BaSO4 (space group P6_222)
functional: HSE
strongest infrared line in HSE06: 1114 cm⁻¹
strength of the strongest infrared line in HSE06: 1348 km/mol per formula unit
strength per volume of all the infrared lines in HSE06: 29.34 km/mol per Å³
share of the strongest infrared line in the strength of all, in HSE06: 39 %
highest vibration at Γ, without the longitudinal shift, in HSE06: 1161 cm⁻¹
experiment: BaSO4 (Pnma): highest zone-centre phonon = 1166 cm⁻¹ (295 K, Raman spectroscopy)